First-principles data

DFT-PBE gives Cs₂Cr₃S₄ in Fmm2, no. 42 a highest magnetic moment on any atom of 2.86 μB, a saturation magnetization of 0.00 T and an energy gain of the FM state over the most stable alternative spin configuration of -294 meV per magnetic atom.

DFT (r2SCAN) predicts that Co₉H in I4/mmm, no. 139 has a highest magnetic moment on any atom of 1.99 μB, a saturation magnetization of 1.91 T, an abs((N_↑ − N_↓)/(N_↑ + N_↓)) at EF of 64 % and an energy gain of the FM state over the most stable alternative spin configuration of 282 meV per magnetic atom.

r2SCAN+rVV10 predicts that Rb₄MnSeCl₄ in P3m1, no. 156 has a highest magnetic moment on any atom of 4.31 μB, a saturation magnetization of 0.00 T and an energy gain of the FM state over the most stable alternative spin configuration of -67 meV per magnetic atom.

r2SCAN+U+rVV10 predicts that pyrochlore Lu2V2O7 in Fd-3m has a highest magnetic moment on any atom of 0.83 μB and a saturation magnetization of 0.19 T. Experimentally, it has an ordered moment of 0.95 μB (powder, for V, 5 K, SQUID saturation moment per V) and a saturation moment per atom of 0.169 μB (pyrochlore, 4.2 K).

DFT (r2SCAN) predicts that LiEu₃N₂ in R3̄m, no. 166 has a highest magnetic moment on any atom of 6.52 μB, a saturation magnetization of 1.79 T, an abs((N_↑ − N_↓)/(N_↑ + N_↓)) at EF of 86 % and an energy gain of the FM state over the most stable alternative spin configuration of 12 meV per magnetic atom.

DFT-PBE predicts that ThUTe₂ in P4/mmm, no. 123 has a highest magnetic moment on any atom of 2.91 μB, a saturation magnetization of 0.00 T, an abs((N_↑ − N_↓)/(N_↑ + N_↓)) at EF of 0.0 % and an energy gain of the FM state over the most stable alternative spin configuration of -53 meV per magnetic atom.

DFT (r2SCAN) predicts that Sr₂Fe₄GeP₃ in Amm2, no. 38 has a highest magnetic moment on any atom of 2.48 μB, a saturation magnetization of 0.00 T, an abs((N_↑ − N_↓)/(N_↑ + N_↓)) at EF of 0.0 % and an energy gain of the FM state over the most stable alternative spin configuration of -178 meV per magnetic atom.

r2SCAN+U predicts that SrLaFeO₄ in P4/nmm, no. 129 has a highest magnetic moment on any atom of 3.84 μB, a saturation magnetization of 0.00 T and an energy gain of the FM state over the most stable alternative spin configuration of -220 meV per magnetic atom. Experiment gives SrLaFeO4 (K2NiF4 type, I4/mmm) an ordered moment of 4.96 μB (single crystal, for Fe).

DFT (r2SCAN) predicts that Cs2AgTcBr6 in Fm-3m has a highest magnetic moment on any atom of 3.10 μB, a saturation magnetization of 0.14 T, an abs((N_↑ − N_↓)/(N_↑ + N_↓)) at EF of 100 % and an energy gain of the FM state over the most stable alternative spin configuration of 30 meV per magnetic atom.

r2SCAN+U+rVV10 predicts that monoclinic vanadium sesquioxide has a highest magnetic moment on any atom of 1.45 μB and a saturation magnetization of 0.00 T. When it is measured, the ordered moment is 1.2 μB (monoclinic, for V, neutron diffraction).

r2SCAN+U gives NaBaMn₂O₆ in P6₃/mmc, no. 194 a highest magnetic moment on any atom of 2.44 μB, a saturation magnetization of 0.00 T and an energy gain of the FM state over the most stable alternative spin configuration of -68 meV per magnetic atom.

DFT (r2SCAN) predicts that Sc₂MnCo₃ in R3̄m, no. 166 has a highest magnetic moment on any atom of 3.18 μB, a saturation magnetization of 0.86 T, an abs((N_↑ − N_↓)/(N_↑ + N_↓)) at EF of 39 % and an energy gain of the FM state over the most stable alternative spin configuration of 118 meV per magnetic atom.

r2SCAN+U predicts that SrMnCl₅ in Pmmm, no. 47 has a highest magnetic moment on any atom of 3.73 μB, a saturation magnetization of 0.00 T and an energy gain of the FM state over the most stable alternative spin configuration of -35 meV per magnetic atom.

r2SCAN+U gives nickel(III) oxide in Pbcn, no. 60 a highest magnetic moment on any atom of 1.17 μB, a saturation magnetization of 0.53 T, an abs((N_↑ − N_↓)/(N_↑ + N_↓)) at EF of 100 % and an energy gain of the FM state over the most stable alternative spin configuration of 38.5 meV per magnetic atom.

DFT (r2SCAN) gives MnIrGe in P6̄2m, no. 189 a highest magnetic moment on any atom of 3.93 μB, a saturation magnetization of 1.04 T, an abs((N_↑ − N_↓)/(N_↑ + N_↓)) at EF of 16 % and an energy gain of the FM state over the most stable alternative spin configuration of 40 meV per magnetic atom.

DFT (r2SCAN) gives OsNbO2(PO4)2 in P-1 a highest magnetic moment on any atom of 1.24 μB, a saturation magnetization of 0.00 T and an energy gain of the FM state over the most stable alternative spin configuration of -39 meV per magnetic atom.

r2SCAN+U predicts that Li₂NiFe₃F₁₂ in P321, no. 150 (remark: the magnetic order is undecided) has a highest magnetic moment on any atom of 4.07 μB, a saturation magnetization of 0.24 T and an energy gain of the FM state over the most stable alternative spin configuration of -48 meV per magnetic atom.

DFT (r2SCAN) predicts that NbCoPt₂ in I4/mmm, no. 139 (remark: the magnetic order is undecided) has a highest magnetic moment on any atom of 1.79 μB, a saturation magnetization of 0.00 T, an abs((N_↑ − N_↓)/(N_↑ + N_↓)) at EF of 0.0 % and an energy gain of the FM state over the most stable alternative spin configuration of 0.0 meV per magnetic atom.

DFT (r2SCAN) gives stannite-type Cu₂FeGeS₄ a highest magnetic moment on any atom of 3.21 μB, a saturation magnetization of 0.00 T and an energy gain of the FM state over the most stable alternative spin configuration of -14 meV per magnetic atom. When Cu2FeGeS4 (I-42m) is measured, the ordered moment is 3.5 μB (for Fe, give or take 0.3, at 4.2 K, by neutron diffraction, on a powder).

r2SCAN+U+rVV10 gives NaCrPO₄ in P2₁/m, no. 11 a highest magnetic moment on any atom of 3.10 μB, a saturation magnetization of 0.00 T and an energy gain of the FM state over the most stable alternative spin configuration of -11 meV per magnetic atom.

r2SCAN+rVV10 gives Cs2AgCl4 in P4/mmm a highest magnetic moment on any atom of 0.36 μB, a saturation magnetization of 0.00 T and an energy gain of the FM state over the most stable alternative spin configuration of -12 meV per magnetic atom.

DFT (r2SCAN) predicts that nickel orthotellurate in Pc, no. 7 has a highest magnetic moment on any atom of 1.63 μB, a saturation magnetization of 0.23 T and an energy gain of the FM state over the most stable alternative spin configuration of -11 meV per magnetic atom. As measured, Ni3TeO6 (R3) has an ordered moment of 1.93 μB (for Ni, 1.5 K, neutron powder diffraction).

DFT (r2SCAN) gives Na2Mn2OSe2 in I4/mmm a highest magnetic moment on any atom of 3.97 μB, a saturation magnetization of 0.00 T and an energy gain of the FM state over the most stable alternative spin configuration of -135 meV per magnetic atom.

r2SCAN+U predicts that MnPa₂O₆ in C2/c, no. 15 has a highest magnetic moment on any atom of 4.35 μB and an energy gain of the FM state over the most stable alternative spin configuration of -2 meV per magnetic atom.